{"compound": "Heusler Co2MnGa", "system": "+2.4% (001) biaxial strain", "method": "PET-OMat-S (machine-learned potential)", "volume [Å³/atom]": 11.8}
{"compound": "NbMoS2Se2", "space_group": "R3m", "system": "at 3 GPa", "method": "r²SCAN+rVV10", "volume [Å³/atom]": 18.9}
{"compound": "monoclinic ordered WAl0.5In0.5Se4", "space_group": "Cm", "method": "r2SCAN", "volume [Å³/atom]": 22.9}
{"compound": "tetragonal NpAu2Sn2 intermetallic", "space_group": "I4/mmm", "method": "OFR2", "remark": "not the ground state", "volume [Å³/atom]": 23.3}
{"compound": "tetragonal CoCu3 intermetallic", "space_group": "P4/nmm", "method": "PBEsol", "volume [Å³/atom]": 11.1}
{"compound": "tetragonal Pd7In intermetallic", "space_group": "I4/mmm", "system": "uniaxially strained by -4.5% along [001]", "method": "MACE-MPA-0 (machine-learned potential)", "volume [Å³/atom]": 16.0}
{"compound": "L10 NbIr", "system": "uniaxially strained by +1% along [001]", "method": "LDA", "volume [Å³/atom]": 15.4, "experimental value": "unstrained NbIr (P4/mmm): volume = 15.65 Å³/atom (diffraction)"}
{"compound": "rhombohedral Hf3VO8 (hafnium vanadium oxide)", "space_group": "R-3m", "method": "r2SCAN", "volume [Å³/atom]": 10.2}
{"compound": "tetragonal CdAu5P (cadmium gold phosphide)", "space_group": "P4/mmm", "method": "PET-OMat-S (machine-learned potential)", "volume [Å³/atom]": 18.6}
{"compound": "tetragonal Na4SrTe2F2", "space_group": "P4/mmm", "system": "at 1 gigapascals", "method": "SevenNet-0+D3(BJ) (machine-learned potential)", "volume [Å³/atom]": 26.9}
{"compound": "triclinic MgAuF5 (magnesium gold fluoride)", "space_group": "P-1", "method": "r2SCAN", "volume [Å³/atom]": 13.5}
{"compound": "rhombohedral rubidium bromide", "space_group": "R3m", "method": "PET-MAD-S 1.6 (machine-learned potential)", "volume [Å³/atom]": 41.6, "experimental value": "RbBr (Fm-3m): volume = 40.65 Å³/atom (diffraction)"}
{"compound": "tetragonal platinum(II) sulfide", "space_group": "P4_2/m", "system": "+1% (100) biaxial strain", "method": "r2SCAN", "volume [Å³/atom]": 17.4, "experimental value": "unstrained PtS (P42/mmc): volume = 18.36 Å³/atom (diffraction)"}
{"compound": "tetragonal ordered MnIr2In0.5Al0.5", "space_group": "P4/mmm", "method": "r2SCAN", "volume [Å³/atom]": 14.5}
{"compound": "triclinic SnTeS4", "space_group": "P-1", "method": "PET-OMat-S+D3(BJ) (machine-learned potential)", "volume [Å³/atom]": 23.4}
{"compound": "monoclinic K2Li4LuScSb4", "space_group": "C2/m", "method": "r2SCAN", "volume [Å³/atom]": 26.3}
{"compound": "trigonal IrAgCu2Al4 intermetallic", "space_group": "P3m1", "system": "uniaxially strained by -0.8% along [0001]", "method": "PBEsol", "volume [Å³/atom]": 14.8}
{"compound": "MgV2O2F8", "space_group": "C2/m", "system": "-2% biaxial strain in the (001) plane", "method": "rev-vdW-DF2", "volume [Å³/atom]": 13.9}
{"compound": "trigonal W2CoNi2Si4 (tungsten cobalt nickel silicide)", "space_group": "P3m1", "method": "LDA", "volume [Å³/atom]": 13.5}
{"compound": "trigonal Sc2GaF9 (scandium gallium fluoride)", "space_group": "P-3m1", "system": "uniaxially strained by -2.4% along [0001]", "method": "HSE06", "volume [Å³/atom]": 15.4}
{"compound": "hexagonal LaHgGa intermetallic", "space_group": "P6_3/mmc", "method": "HSE06", "volume [Å³/atom]": 25.5}
{"compound": "TiSn2Te6", "space_group": "R-3", "system": "R-3 order with 33% unlike pairs", "method": "r²SCAN+D3(BJ)", "volume [Å³/atom]": 30.4}
{"compound": "rhombohedral ordered Cd0.6Zn0.4Se0.6Te0.4", "space_group": "R3m", "system": "at 4 gigapascals", "method": "PBEsol", "volume [Å³/atom]": 21.4}
{"compound": "tetragonal Li8In intermetallic", "space_group": "I4/mmm", "method": "PET-OMat-S (machine-learned potential)", "remark": "doubtful: it relaxed to a cell whose proportions differ from the given one's by over 8%", "volume [Å³/atom]": 19.2}
{"compound": "MoPdPt", "space_group": "Cmmm", "method": "r2SCAN", "volume [Å³/atom]": 15.1}
{"compound": "tetragonal La2Ir3NiP4 (lanthanum iridium nickel phosphide)", "space_group": "P-4m2", "method": "PBEsol", "volume [Å³/atom]": 16.4}
{"compound": "monoclinic ordered Sn0.5Ge0.5Se", "space_group": "C2/m", "system": "uniaxially strained by -2% along [0001]", "method": "r2SCAN", "volume [Å³/atom]": 24.5}
{"compound": "orthorhombic Co6Cu2FeNi intermetallic", "space_group": "Amm2", "method": "PBEsol", "volume [Å³/atom]": 10.6}
{"compound": "trigonal Mg5BeS3Se3", "space_group": "P3m1", "method": "PBEsol", "volume [Å³/atom]": 22.8}
{"compound": "trigonal Pd2AuCuSn4 intermetallic", "space_group": "P-3m1", "method": "r²SCAN+rVV10", "volume [Å³/atom]": 20.0}
{"compound": "PdSe", "space_group": "P63mc", "method": "r²SCAN+rVV10", "volume [Å³/atom]": 21.5, "experimental value": "PdSe (P42/mbc): volume = 19.50 Å³/atom (153 K, diffraction)"}
{"compound": "hexagonal LuAuSi (lutetium gold silicide)", "space_group": "P-6m2", "system": "uniaxially strained by +0.75% along [0001]", "method": "PET-OMat-S (machine-learned potential)", "volume [Å³/atom]": 19.3, "experimental value": "unstrained LuAuSi (P-6m2): volume = 18.79 Å³/atom (diffraction)"}